With r2SCAN, we obtain for Cd2Zn2OTe3 in C2, no. 5 a hole mass (harmonic mean over directions) of 0.172 m_e. Calculations on ordered Si0.5Ge0.5 in Pmma, no. 51 (+3% (010) biaxial strain) with r2SCAN yield a lattice constant a of 4.039 Å, a lattice constant b of 3.882 Å, a lattice constant c of 5.710 Å, a density of 3.736 g/cm³, a mean distance to the nearest neighbour of 2.422 Å and a shortest distance from Si to its first shell of neighbours of 2.422 Å. Experimentally, unstrained CaTe (Fm-3m) has a volume of 31.93 Å³/atom (diffraction). With PET-OMat-S (machine-learned potential), we obtain for NaCl-type CaTe (-2.4% (001) biaxial strain) a volume of 31 Å³ per atom. With PET-OMAD-S (machine-learned potential), we obtain for LiCsS in R-3m, no. 166 (remark: without LO-TO splitting) a highest zone-center phonon of 446 cm⁻¹.